{"formula": "Mn2(BO3)(CO3)", "sg": "P1, no. 1", "xc": "r²SCAN", "largest local moment [μB]": 4.04, "magnetisation μ0M [T]": 0.00, "FM stabilisation energy against the most favourable competing order [meV per magnetic atom]": -2}
{"formula": "MnPdCuIn", "sg": "F-43m, no. 216", "xc": "r²SCAN", "largest local moment [μB]": 4.13, "magnetisation μ0M [T]": 0.80, "absolute DOS spin polarization at EF [%]": 17, "FM stabilisation energy against the most favourable competing order [meV per magnetic atom]": 40}
{"formula": "CrPu2VO6", "sg": "P21/c, no. 14", "xc": "PBE+U", "largest local moment [μB]": 4.23, "magnetisation μ0M [T]": 0.89, "absolute DOS spin polarization at EF [%]": 100, "FM stabilisation energy against the most favourable competing order [meV per magnetic atom]": -34}
{"formula": "MgV2O4", "sg": "Ama2, no. 40", "xc": "r2SCAN+U", "largest local moment [μB]": 1.46, "magnetisation μ0M [T]": 0.00, "FM stabilisation energy against the most favourable competing order [meV per magnetic atom]": -111, "lab value": "MgV2O4 (tetragonally distorted spinel, I-4m2): ordered moment = 0.47 μB (for V, neutron diffraction)"}
{"formula": "CoNi14In7", "sg": "Amm2, no. 38", "xc": "r²SCAN", "largest local moment [μB]": 1.77, "magnetisation μ0M [T]": 0.00, "absolute DOS spin polarization at EF [%]": 0.0, "FM stabilisation energy against the most favourable competing order [meV per magnetic atom]": -10}
{"formula": "EuRu4B4", "sg": "P42/n, no. 86", "xc": "GGA-PBE", "largest local moment [μB]": 6.51, "magnetisation μ0M [T]": 0.61, "absolute DOS spin polarization at EF [%]": 11, "FM stabilisation energy against the most favourable competing order [meV per magnetic atom]": 1}
{"formula": "VI3", "sg": "P63/mcm, no. 193", "xc": "r2SCAN+U+rVV10", "remark": "the magnetic order is undecided", "largest local moment [μB]": 2.01, "magnetisation μ0M [T]": 0.00, "FM stabilisation energy against the most favourable competing order [meV per magnetic atom]": -1, "lab value": "VI3 (R-3): saturation moment per atom = 0.3 μB (magnetization)"}
{"formula": "ordered Fe3Ga0.5Al0.5", "sg": "P4/mmm, no. 123", "xc": "GGA-PBE", "largest local moment [μB]": 2.39, "magnetisation μ0M [T]": 1.66, "absolute DOS spin polarization at EF [%]": 39, "FM stabilisation energy against the most favourable competing order [meV per magnetic atom]": 127}
{"formula": "CsFe2O3F", "sg": "P6322, no. 182", "xc": "r²SCAN", "largest local moment [μB]": 3.47, "magnetisation μ0M [T]": 0.00, "FM stabilisation energy against the most favourable competing order [meV per magnetic atom]": -483}
{"formula": "MnCo4Ga", "sg": "Cmmm", "xc": "r²SCAN", "largest local moment [μB]": 3.40, "magnetisation μ0M [T]": 1.72, "absolute DOS spin polarization at EF [%]": 54, "FM stabilisation energy against the most favourable competing order [meV per magnetic atom]": 129.2}
{"formula": "MnPb8O", "sg": "P3m1, no. 156", "xc": "r²SCAN", "largest local moment [μB]": 3.85, "magnetisation μ0M [T]": 0.00, "absolute DOS spin polarization at EF [%]": 0.0, "FM stabilisation energy against the most favourable competing order [meV per magnetic atom]": -107}
{"formula": "NbV3O4", "sg": "P2", "xc": "r2SCAN+U", "remark": "the magnetic order is undecided", "largest local moment [μB]": 2.07, "magnetisation μ0M [T]": 0.00, "FM stabilisation energy against the most favourable competing order [meV per magnetic atom]": -243}
{"formula": "Ca4Y8Co5Bi", "sg": "Immm", "xc": "r²SCAN", "largest local moment [μB]": 1.67, "magnetisation μ0M [T]": 0.00, "absolute DOS spin polarization at EF [%]": 0.0, "FM stabilisation energy against the most favourable competing order [meV per magnetic atom]": -25}
{"formula": "β-MnO2", "xc": "r2SCAN+rVV10", "largest local moment [μB]": 2.38, "magnetisation μ0M [T]": 0.00, "FM stabilisation energy against the most favourable competing order [meV per magnetic atom]": -61, "lab value": "ordered moment = 2.34 μB (for Mn)"}
{"formula": "RhIrB", "sg": "Pnma, no. 62", "xc": "r²SCAN", "largest local moment [μB]": 0.19, "magnetisation μ0M [T]": 0.10, "absolute DOS spin polarization at EF [%]": 2, "FM stabilisation energy against the most favourable competing order [meV per magnetic atom]": 2}
{"formula": "K3TaMn2As4", "sg": "Cm, no. 8", "xc": "r2SCAN+rVV10", "largest local moment [μB]": 4.12, "magnetisation μ0M [T]": 0.00, "FM stabilisation energy against the most favourable competing order [meV per magnetic atom]": -79}
{"formula": "TlBiFe2O5", "sg": "P4/mmm, no. 123", "xc": "r2SCAN+rVV10", "largest local moment [μB]": 3.56, "magnetisation μ0M [T]": 0.00, "FM stabilisation energy against the most favourable competing order [meV per magnetic atom]": -388.3}
{"formula": "FeGaAl", "sg": "I4mm", "xc": "r²SCAN", "largest local moment [μB]": 1.36, "magnetisation μ0M [T]": 0.00, "absolute DOS spin polarization at EF [%]": 0.0, "FM stabilisation energy against the most favourable competing order [meV per magnetic atom]": -140}
{"formula": "LiMg2NiO4", "sg": "P4/mmm, no. 123", "xc": "r2SCAN+U", "largest local moment [μB]": 1.48, "magnetisation μ0M [T]": 0.28, "absolute DOS spin polarization at EF [%]": 38, "FM stabilisation energy against the most favourable competing order [meV per magnetic atom]": 62}
{"formula": "Gd3AsO3", "sg": "C2/m, no. 12", "xc": "r²SCAN", "largest local moment [μB]": 6.85}
{"formula": "RbMnFeF6", "sg": "Imma, no. 74", "xc": "r2SCAN+U", "largest local moment [μB]": 4.18, "magnetisation μ0M [T]": 0.00, "FM stabilisation energy against the most favourable competing order [meV per magnetic atom]": -72}
{"formula": "layered LiVO2", "sg": "R-3m", "xc": "r2SCAN+U+rVV10", "remark": "the magnetic order is undecided", "largest local moment [μB]": 1.47, "magnetisation μ0M [T]": 0.00}
{"formula": "Eu2O2I", "sg": "I4/mmm", "xc": "GGA-PBE", "largest local moment [μB]": 6.28, "magnetisation μ0M [T]": 1.30, "absolute DOS spin polarization at EF [%]": 100, "FM stabilisation energy against the most favourable competing order [meV per magnetic atom]": 1}
{"formula": "UVF6", "sg": "Fm-3m, no. 225", "xc": "r2SCANh", "largest local moment [μB]": 2.24, "magnetisation μ0M [T]": 0.38, "FM stabilisation energy against the most favourable competing order [meV per magnetic atom]": 2}
{"formula": "CuRh2O6", "sg": "Pnnm, no. 58", "xc": "r²SCAN", "largest local moment [μB]": 0.85, "magnetisation μ0M [T]": 0.00, "FM stabilisation energy against the most favourable competing order [meV per magnetic atom]": -20}
{"formula": "Cs4Fe3F13", "sg": "P2/m, no. 10", "xc": "r2SCAN+U", "largest local moment [μB]": 4.04, "magnetisation μ0M [T]": 0.00, "FM stabilisation energy against the most favourable competing order [meV per magnetic atom]": -78}
{"formula": "Li2BN2", "sg": "Immm, no. 71", "xc": "r²SCAN", "largest local moment [μB]": 0.20, "magnetisation μ0M [T]": 0.00, "FM stabilisation energy against the most favourable competing order [meV per magnetic atom]": -37}
{"formula": "ErYbVO4", "sg": "P-421m, no. 113", "xc": "r2SCAN+U", "remark": "4f moments left out; the magnetic order is undecided", "largest local moment [μB]": 1.66, "magnetisation μ0M [T]": 0.27, "absolute DOS spin polarization at EF [%]": 100, "FM stabilisation energy against the most favourable competing order [meV per magnetic atom]": 0.0}
{"formula": "Li2Fe3Mo3O8", "sg": "C2/m, no. 12", "xc": "r2SCAN+U", "remark": "the magnetic order is undecided", "largest local moment [μB]": 3.44, "magnetisation μ0M [T]": 0.00, "FM stabilisation energy against the most favourable competing order [meV per magnetic atom]": -29}
{"formula": "GdCo3B2", "sg": "P6/mmm, no. 191", "xc": "r²SCAN", "largest local moment [μB]": 7.06, "magnetisation μ0M [T]": 1.26, "lab value": "saturation moment per atom = 1.08 μB"}
{"formula": "TiMn2Pd3Sb3", "sg": "Imm2, no. 44", "xc": "r2SCAN+rVV10", "largest local moment [μB]": 4.24, "magnetisation μ0M [T]": 0.59, "absolute DOS spin polarization at EF [%]": 91, "FM stabilisation energy against the most favourable competing order [meV per magnetic atom]": 41}
{"formula": "NiCrO4", "sg": "Cmcm, no. 63", "xc": "GGA-PBE", "largest local moment [μB]": 1.40, "magnetisation μ0M [T]": 0.00, "FM stabilisation energy against the most favourable competing order [meV per magnetic atom]": -40}